At the rev-vdW-DF2 level, orthorhombic GaInNAs (Pmn21, No. 31) (remark: without LO-TO splitting) shows a top optical phonon of 552 cm⁻¹.
At the SevenNet-0 (machine-learned potential) level, orthorhombic Nb2AsP (Imm2, No. 44) (remark: without LO-TO splitting) shows a top optical phonon of 321 cm⁻¹.
According to rev-vdW-DF2, orthorhombic intermetallic Ru2CuAl3 (Cmmm, No. 65) (remark: without LO-TO splitting) has a top optical phonon of 378 cm⁻¹.
According to HSE06 hybrid DFT, Ba3SrNb2O9 (P-3m1) (remark: without LO-TO splitting) has a top optical phonon of 846 cm⁻¹.
At the PET-OMAD-S+D3(BJ) (machine-learned potential) level, 2H-WSe2 (P63/mmc) (+1.5% shear strain between [11-20] and [0001]) (remark: without LO-TO splitting) shows a top optical phonon of 313 cm⁻¹. In experiments on unstrained WSe2 (P63/mmc), the highest zone-centre phonon is 310 cm⁻¹ (resonant Raman scattering).
At the DFT (PBEsol) level, monoclinic indium copper gallium oxide In2CuGa3O6 (C2/m, No. 12) (-1.5% biaxial strain parallel to (001)) (remark: without LO-TO splitting) shows a top optical phonon of 635 cm⁻¹.
According to HSE06 hybrid DFT, hexagonal intermetallic SrPt3Sn2 (P6/mmm, No. 191) (remark: without LO-TO splitting) has a top optical phonon of 197 cm⁻¹.
At the r2SCAN meta-GGA level, orthorhombic intermetallic Au2Al (Cmmm, No. 65) (remark: without LO-TO splitting) shows a top optical phonon of 258 cm⁻¹.
According to r2SCAN meta-GGA, NbPtAg4 (F-43m) (on the lattice of NbPtCu4) (remark: without LO-TO splitting) has a top optical phonon of 548 cm⁻¹.
At the HSE12 level, rhombohedral bismuth (ε_biax = +1.6% in the (11-20) plane, all other strains zero) (remark: without LO-TO splitting) shows a top optical phonon of 121 cm⁻¹. In the lab, unstrained Bi (rhombohedral, R-3m) shows a highest zone-centre phonon of 90 cm⁻¹ (single crystal, 300 K, Raman scattering).
At the PET-OMAD-S+D3(BJ) (machine-learned potential) level, MgLa2SnO6 (R-3) (+2.4% uniaxial strain along [0001], other dimensions held) (remark: without LO-TO splitting) shows a top optical phonon of 623 cm⁻¹. When unstrained MgLa2SnO6 (P21/c) is measured, the highest zone-centre phonon is 668.6 cm⁻¹ (powder, Raman).
At the HSE06 hybrid DFT level, tetragonal intermetallic Ti2Ag (I4/mmm, No. 139) (+1% uniaxial strain parallel to [100]) (remark: without LO-TO splitting) shows a top optical phonon of 311 cm⁻¹.
At the BEEF-vdW level, hexagonal La2TeS (P63/mmc, No. 194) (remark: without LO-TO splitting) shows a top optical phonon of 257 cm⁻¹.
At the DFT (PBEsol) level, cubic calcium gold arsenide Ca2AuAs (Fm-3m, No. 225) (remark: without LO-TO splitting) shows a top optical phonon of 195 cm⁻¹.
At the DFT (PBEsol) level, tetragonal iron disilicide (I4/mcm, No. 140) (remark: not the ground state; without LO-TO splitting) shows a top optical phonon of 434 cm⁻¹.
According to DFT (PBEsol), tetragonal magnesium selenate (I-4, No. 82) (remark: without LO-TO splitting) has a top optical phonon of 885 cm⁻¹.